compound & symmetry & system & method & remark & result & measured \\
\hline
CsRbCu$_2$F$_6$ & I422, #97 & at 2 GPa & DFT (LDA) & doubtful: it relaxed to a cell whose proportions differ from the given one's by over 8% & average volume per atom 12.9 Å³/atom & - \\
SrAuAl$_2$Ge & I4mm, #107 & at 0.5 GPa & mBEEF & - & average volume per atom 20.6 Å³/atom & - \\
quartz (silicon(IV) oxide) & P3$_1$21, #152 & - & MACE-MPA-0 (machine-learned potential) & - & average volume per atom 13.4 Å³/atom & volume 13.03 Å³/atom (diffraction) \\
TiCoGe & P-62m, #189 & - & DFT-r2SCAN & doubtful: it relaxed to a cell whose proportions differ from the given one's by over 8% & average volume per atom 13.8 Å³/atom & - \\
Zr$_2$ZnAl & Pmmm, #47 & - & GAM & - & lowest optical phonon frequency at Γ (imaginary shown as negative) 130.3 1/cm & - \\
MnAlB & C2/m, #12 & +3.6% biaxial strain in the (001) plane & v2-sregTM & doubtful: the gap is so narrow that the bands may be crossed or inverted & calculated smallest valence-to-conduction band gap at the same k-point 0.296 eV & - \\
C$_{10}$H$_8$BrN$_3$O$_2$ & P2$_1$/m, #11 & -2% biaxial strain in the (001) plane & vdW-DF-cx & - & calculated E$_g$ 2.31 eV & - \\
Sn2GeSiN4 & I-4 & - & DFT-PBEsol & - & average volume per atom 13.6 Å³/atom & - \\
Ga$_7$AlTeSe$_7$ & P3m1, #156 & +1% uniaxial strain along [1-100] & r2SCAN+D3(BJ) & - & average volume per atom 25.4 Å³/atom & - \\
C10H3Br2Cl2IN2 & P1 & - & PBEsol+D3(BJ) & doubtful & CBM effective mass 5.70 m₀ & - \\
HgZn$_4$SeTe$_4$ & Cm, #8 & at 3 GPa & DFT-r2SCAN & - & CBM effective mass 0.10 m₀ & - \\
Na$_2$ZnSiTe$_4$ & I-4, #82 & at 2 GPa & DD-RSH-CAM & - & calculated smallest valence-to-conduction band gap at the same k-point 2.481 eV & - \\
U$_4$ReOsAl$_6$ & P-3m1, #164 & +4.5% uniaxial strain along [0001], other dimensions held & DFT-r2SCAN & - & total magnetic moment per atom 0.91 Bohr magnetons per atom & - \\
Mg$_2$Au$_2$Ga & Immm, #71 & +1% biaxial strain in the (010) plane & DFT-r2SCAN & - & first-shell Mg bond distance (max.) 3.631 Å; lattice strain Δd/d$_0$ of the (010) planes -0.916 % & - \\
Ba3Mn2FeO9 & P3m1 & +0.75% biaxial strain in the (0001) plane & DFT-r2SCAN & - & average volume per atom 12.4 Å³/atom & - \\
Ba4Au2AsP & P2/m & - & DFT-PBEsol & doubtful & unit-cell parameter a 7.872 Å & - \\
TiScBr6 & R-3 & - & optB88-vdW & - & formation enthalpy -1.85 eV per atom & - \\
C$_8$H$_6$Te$_2$ & P2$_1$/c, #14 & at 1 GPa & r2SCAN+D3(BJ) & - & reciprocal of the direction-averaged inverse hole effective mass 0.912 m₀ & - \\
Mg2ZrTiO6 & R3 & -2.4% biaxial strain in the (11-20) plane & GW (G₀W₀@PBEsol) & - & calculated smallest valence-to-conduction band gap at the same k-point 5.866 eV & - \\
Sc$_3$Au$_2$Hg & P4/mmm, #123 & - & BEEF-vdW & - & calculated E$_g$ 0.00 eV & - \\
C$_{10}$H$_{15}$N$_3$O$_8$ & P1, #1 & at 4 GPa & TASK & doubtful & reciprocal of the direction-averaged inverse hole effective mass 5.555 m₀ & - \\
TiRhCoGa & F-43m, #216 & - & DFT-PBEsol & - & average volume per atom 13.0 Å³/atom & - \\
C$_2$H$_{16}$Ga$_9$N & P2$_1$, #4 & - & DFT (LDA) & doubtful: it includes the strain energy of another functional's geometry & formation enthalpy 0.10 eV per atom & - \\
Zn$_4$O$_3$S & I-42m, #121 & - & DFT-PBEsol & - & incompressibility 123 GPa & - \\
Be$_2$SnPbP$_4$ & I-4, #82 & - & DFT-r2SCAN & - & formation enthalpy -0.19 eV per atom & - \\
Y$_3$AlO$_6$ & R3, #146 & at 9 GPa & DFT-PBEsol & doubtful & reciprocal of the direction-averaged inverse hole effective mass 2.058 m₀ & - \\
In3GaAs3P & Cm & - & PET-MAD-S 1.6+D3(BJ) (machine-learned potential) & - & formation enthalpy -0.38 eV per atom & - \\
Mg$_4$MnSTe$_4$ & I-4, #82 & - & LAK & - & total magnetic moment per atom 0.50 Bohr magnetons per atom & - \\
Cd$_5$SnS$_5$Se & Pm, #6 & - & PET-OMat-S (machine-learned potential) & - & formation enthalpy -0.48 eV per atom & - \\
TiO$_2$ (titanium(IV) oxide) & P6$_2$22, #180 & - & DFT-PBEsol & - & calculated E$_g$ 3.43 eV & TiO2 (anatase, I41/amd): band gap 3.2 eV (bulk) \\
SrCd2InGe & I4mm & - & PBEsol+D3(BJ) & - & density of states N(E) averaged over approximately E$_F$ ± 0.2 eV 0.232 states/eV per atom & - \\
CrNb2CN2 & P-3m1 & - & MACE-MPA-0 (machine-learned potential) & - & modulus of rigidity (Hill average) 115.8 GPa; Young's modulus E in the Hill approximation 300.1 GPa; elastic stiffness coefficient c$_{11}$ 419.0 GPa; elastic stiffness coefficient c$_{12}$ 190.2 GPa; elastic stiffness coefficient c$_{13}$ 167.5 GPa; elastic stiffness coefficient c$_{33}$ 338.0 GPa & - \\